Simulation summary

| Compound | Symmetry | Method | Remark | Volume [Å³/atom] | observed |
|---|---|---|---|---|---|
| Pt | Fm-3m | HSE06+D3 | - | 15 | volume 15.09 Å³/atom (diffraction) |
| Sc2Al | P63/mmc | HSE06 | - | 21 | - |
| Cd12Ge17B8O58 | P-4 | r²SCAN+rVV10 | - | 11 | volume 11.02 Å³/atom (293 K, diffraction) |
| indium antimonide-I | - | r²SCAN+rVV10, at 300 K with vibrations | - | 35 | volume 33.85 Å³/atom (diffraction) |
| wurtzite-stannite Li2CdGeS4 | - | SCAN | - | 21 | volume 21.10 Å³/atom (296 K, diffraction) |
| inverse spinel iron orthotitanate | Imma | PET-OMATPES (a learned potential that was trained on r²SCAN), at its own relaxed structure and not DFT's | in space group Pnma | 11 | Fe2TiO4 (Fd-3m): volume 11.14 Å³/atom (diffraction) |
| Cu2Sb-type dimanganese antimonide | - | revPBE+D3 | - | 16 | volume 18.17 Å³/atom (diffraction) |
| cubic boron antimonide | - | r²SCAN | - | 18 | - |
| orthorhombic zinc silicon nitride | - | PBE | - | 11 | - |
| lithium nitride | P6/mmm | r²SCAN | - | 11 | volume 11.36 Å³/atom (diffraction) |
| spinel zinc cobaltite | - | rev-vdW-DF2 | - | 9 | - |
| LaRh | Cmcm | revTPSS | - | 23 | - |
| erbium disilicide | P6/mmm | optB86b-vdW | - | 18 | - |
| CsLaP4O12 | P21 | PBE+D3 | - | 17 | volume 16.23 Å³/atom (293 K, diffraction) |
| calcium fluoride phosphate | P63/m | vdW-DF3-opt2 | - | 12 | volume 12.47 Å³/atom (diffraction) |
| hexagonal Laves phase zirconium dialuminide | - | r²SCAN-L | - | 17 | - |
| Heusler Pd2MnSn | - | HSE06+D3 | - | 16 | volume 16.25 Å³/atom (diffraction) |
| tetragonal pentavanadium trisilicide | - | rev-vdW-DF2 | - | 13 | volume 13.21 Å³/atom (diffraction) |
| MgCr2O4 | Fd-3m | LAK | - | 11 | volume 10.33 Å³/atom (diffraction) |
| thorium oxyselenide | P4/nmm | RPBE | - | 20 | volume 18.88 Å³/atom (100 K, diffraction) |
| rock salt thorium monosulfide | - | HSE06+D3 | - | 22 | volume 22.80 Å³/atom (diffraction) |
| chromium(II) orthosilicate | Fddd | HSE06+D3 | D3 may have made this false | 11 | volume 10.89 Å³/atom (diffraction) |
| CdSiP2 | I-42d | r²SCAN0 | - | 21 | - |
| Ba2In2Se5 | Pbca | HSEsol | - | 30 | volume 30.57 Å³/atom (diffraction) |
| Ba4Ag3Ge20 | Pm-3n | rev-vdW-DF2 | - | 24 | volume 23.59 Å³/atom (diffraction) |
| tetraindium triselenide | Pnnm | RPBE | - | 32 | - |
| B1 titanium carbide | - | revPBE | - | 10 | volume 10.13 Å³/atom (diffraction) |
| Ni2VGa | Fm-3m | MACE-MPA-0 (a learned potential that was trained on PBE), at its own relaxed structure and not DFT's | - | 12 | volume 12.23 Å³/atom (diffraction) |
| Pb4(BO3)2(SO4) | P21/c | revPBE+D3 | D3 may have made this false | 15 | volume 14.55 Å³/atom (294 K, diffraction) |
| chalcopyrite AgInSe2 | I-42d | r²SCAN | - | 28 | volume 27.27 Å³/atom (diffraction) |
| Ba(IO3)2·H2O | C2/c | r²SCAN+D4 | - | 15 | volume 14.91 Å³/atom (diffraction) |
| phosphoric acid | P21/c | MACE-MPA-0 (a learned potential that was trained on PBE), at its own relaxed structure and not DFT's | - | 11 | volume 9.01 Å³/atom (295 K, diffraction) |